{"formula": "tetragonal platinous sulfide", "experiment": "formation enthalpy = -20.18 kcal/mol (298 K)", "xc": "BEEF-vdW", "E_f [eV/atom]": -0.41}
{"formula": "NaGe₃P₃", "sg": "Pmc2₁, #26", "xc": "vdW-DF2", "E_f [eV/atom]": -0.22}
{"formula": "Ni3Ti-type ZrPd₃", "experiment": "volume = 15.74 Å³/atom (diffraction)", "xc": "rVV10", "V/N [Å³ per atom]": 16.7}
{"formula": "BaPd(IO₃)₄", "sg": "P1, #1", "xc": "revPBE+D3", "lattice constant a [angstrom]": 5.785, "unit-cell parameter b [angstrom]": 7.342, "c [angstrom]": 8.137, "unit-cell parameter α [°]": 105.36, "lattice angle β [°]": 94.56, "unit-cell parameter γ [°]": 112.55}
{"formula": "Cs2CuCl4", "sg": "Pnma", "experiment": "Cs2CuCl4 (I4/mmm): saturation moment per atom = 0.1457 μB (along c, 2 K, magnetometry)", "xc": "r²SCAN0", "magnetic moment per atom [Bohr magnetons per atom]": 0.14}
{"formula": "manganese bismuth telluride", "sg": "R-3m, #166", "xc": "B3LYP", "remark": "it relaxed far from the starting structure; in its own antiferromagnetic order", "magnetic moment per atom [Bohr magnetons per atom]": 0.00}
{"formula": "titanium(III) oxide chloride", "sg": "Pmmn, #59", "xc": "r²SCAN+rVV10", "μ_spin(Ti) [Bohr magnetons]": 0.64}
{"formula": "β-iron monoboride", "experiment": "volume = 8.23 Å³/atom (300 K, diffraction)", "xc": "GGA-PBEsol", "V/N [Å³ per atom]": 7.7}
{"formula": "cubic cadmium thioindate", "experiment": "smallest direct gap = 2.47 eV (300 K, photovoltaic effect)", "xc": "GGA-PBEsol", "calculated direct band gap [eV]": 1.31}
{"formula": "tetragonal CeC2", "sg": "I4/mmm", "experiment": "volume = 16.21 Å³/atom (diffraction)", "xc": "PET-OMat (a learned potential that was trained on PBE), at its own relaxed structure and not DFT's", "V/N [Å³ per atom]": 14.9}
{"formula": "CsAg₅Te₃", "sg": "P4₂/mnm, #136", "experiment": "a = 14.672, c = 4.601 Å (diffraction)", "xc": "AM05", "lattice constant a [angstrom]": 14.592, "c [angstrom]": 4.519}
{"formula": "D024 TiNi₃", "experiment": "formation enthalpy = -139.3 kJ/mol (hexagonal, 298 K)", "xc": "r²SCANh", "E_f [eV/atom]": -0.46}
{"formula": "hexagonal yttrium indate", "sg": "P6₃cm, #185", "xc": "HSEsol", "calculated direct band gap [eV]": 3.92}
{"formula": "m-lanthanum orthoniobate", "xc": "r²SCAN+D4", "E_f [eV/atom]": -3.48}
{"formula": "melilite-type dicalcium magnesium disilicate", "experiment": "bulk modulus = 93.5 GPa (powder, synchrotron X-ray diffraction)", "xc": "HSE", "incompressibility [GPa]": 93}
{"formula": "hexacarbonylchromium(0)", "sg": "Pnma, #62", "xc": "r²SCAN", "cohesive energy E_coh [eV/atom]": 5.84}